First-principles data

[r2SCAN+U+rVV10] trigonal VTiBr6 in P-31m, no. 162: mean Bader charge (Ti) = 1.93 e, mean Bader charge (V) = 1.40 e, mean Bader charge (Br) = -0.55 e
[DFT (r2SCAN)] monoclinic TiRbSbO4 in P21/m, no. 11: mean Bader basin volume (Rb) = 25.8 Å³, mean Bader basin volume (Ti) = 8.6 Å³, mean Bader basin volume (Sb) = 24.0 Å³, mean Bader basin volume (O) = 17.9 Å³
[DFT (r2SCAN)] GdAu in Pm-3m: interband ε2 (3 eV) = 4.9, interband ε2 (5 eV) = 8.7
[DFT (r2SCAN)] orthorhombic AuPd14Te in Amm2, no. 38: electrons per atom (filled shells, Pd 4d) = 9.3, band centre from the Fermi level (filled shells, Pd 4d) = -2.41 eV, electrons per atom (filled shells, Au 5d) = 9.7, band centre from the Fermi level (filled shells, Au 5d) = -4.36 eV, electrons per atom (filled shells, Te 5s) = 1.7, band centre from the Fermi level (filled shells, Te 5s) = -12.58 eV
[hybrid DFT (HSE06)] orthorhombic YOF (yttrium oxyfluoride) in Pnma, no. 62: calculated band gap = 6.66 eV; vs observed: YOF (R-3m): band gap 7.2 eV (powder)
[r2SCAN+rVV10] monoclinic FeMnTe4 in P2/m, no. 10: density = 6.76 g/cm³
[DFT (r2SCAN)] tetragonal Al4In3ZnBa2 in P-4m2, no. 115: colour CIELAB (L*) = 82, colour CIELAB (a*) = 1, colour CIELAB (b*) = -2, colour CIELAB (C*) = 3
[DFT (r2SCAN)] EuYSi4N7 in P63mc: electron mass (in the ab plane) = 0.60 m_e, electron mass (along c) = 0.39 m_e
[r2SCAN+U shifted to the HSE06 gap] trigonal MoBaKF6 in P-31c, no. 163: refractive index at 589 nm (across c) = 1.56, refractive index at 589 nm (along c) = 1.53
[DFT (r2SCAN)] orthorhombic Cd3Y in Cmcm, no. 63: field gradient Vzz (Y) = -3.56 ×10²¹ V/m², field gradient's asymmetry (Y) = 0.17
[DFT (r2SCAN)] orthorhombic ordered Hf1.5Zr0.5Co in Pmc21, no. 26: states at Fermi level with spin-orbit coupling = 0.76 per eV per atom, cohesive energy with spin-orbit coupling = 5.71 eV/atom
[r2SCAN+rVV10] TlOsOBr4 in C2/m: wavelength (dip in reflectance) = 400 nm, reflectance (dip in reflectance) = 16 %
[DFT (r2SCAN)] cubic Zn3PtBa in Pm-3m, no. 221: nearest neighbours (Pt–Zn) = 2.44 Å, nearest neighbours (Ba–Zn) = 3.46 Å
[DFT (r2SCAN)] monoclinic Pt2La3Ca2 in C2/m, no. 12: plasma frequency = 2.33 eV, rms Fermi velocity = 3.19 ×10⁵ m/s, resistivity times mean free path = 31.4 ×10⁻¹⁶ Ω m², lowest plasma frequency = 1.75 eV, highest plasma frequency = 2.98 eV, resistivity times mean free path along best axis = 21.4 ×10⁻¹⁶ Ω m²
[r2SCAN+rVV10] triclinic ReAg2RbBr8 in P-1, no. 2: mean Bader charge (Rb) = 0.86 e, mean Bader charge (Ag) = 0.58 e, mean Bader charge (Re) = 1.48 e, mean Bader charge (Br) = -0.44 e
[DFT (r2SCAN)] orthorhombic Ru2NiSc6 in Fmmm, no. 69: states at the Fermi level = 0.38 per eV per atom